At the DFT-PBEsol level, CdMg₂Te₄Zn (Pm, #6) (-2.4% (001) biaxial strain) shows an atomic volume of 31.4 Å³/atom.
According to DFT (r2SCAN), AgFe₂Ni₃ (P4/mmm, #123) (remark: doubtful: it relaxed to a cell whose proportions differ from the given one's by over 8%) has an atomic volume of 12.2 Å³/atom.
At the TM level, InN₄ScY₂ (Cmmm, #65) (+1.2% (001) biaxial strain) shows an atomic volume of 13.7 Å³/atom.
According to vdW-DF3-opt2, NaLa2CsTe4 (P2/m) has an atomic volume of 39.2 Å³/atom.
According to r2SCAN-L, In₂Ti₃W (P4/mmm, #123) has an atomic volume of 18.1 Å³/atom.
According to SG4, Ga₃N₈Sc₅ (P4mm, #99) has an atomic volume of 10.6 Å³/atom.
At the DFT-PBEsol level, P₂TaV₃ (I4mm, #107) shows an atomic volume of 13.1 Å³/atom.
According to DFT-PBEsol, GaKSe₃ (Cmc2₁, #36) has an atomic volume of 26.8 Å³/atom.
According to SevenNet-l3i5 (machine-learned potential), C₃MoNbV₂ (R3m, #160) has an atomic volume of 11.1 Å³/atom.
According to PET-OMAD-S (machine-learned potential), Tl2TeS4 (I4/m) has an atomic volume of 27.5 Å³/atom.
At the DFT-PBEsol level, Ga₂In₃N₅ (R3m, #160) shows an atomic volume of 13.8 Å³/atom.
According to DFT (LDA), IGZO (R3m, #160) (-0.75% [11̄00] uniaxial strain) has an atomic volume of 11.4 Å³/atom.
At the PET-OMat-S (machine-learned potential) level, BaCa₂O₆Se (R3̄, #148) (-2% (0001) biaxial strain) shows an atomic volume of 14.4 Å³/atom.
According to N12-SX, B2 CoGa (Pm-3m) (+2% biaxial strain in the (111) plane) has an atomic volume of 11.8 Å³/atom. In the lab, unstrained CoGa (Pm-3m) shows a volume of 11.98 Å³/atom (diffraction).
According to DFT-PBEsol, Ga₂P₂Sr (R3̄m, #166) (remark: doubtful: it relaxed to a cell whose proportions differ from the given one's by over 8%) has an atomic volume of 21.9 Å³/atom.
At the PET-OMat-S (machine-learned potential) level, Al₄As₄InSb (R3m, #160) shows an atomic volume of 25.9 Å³/atom.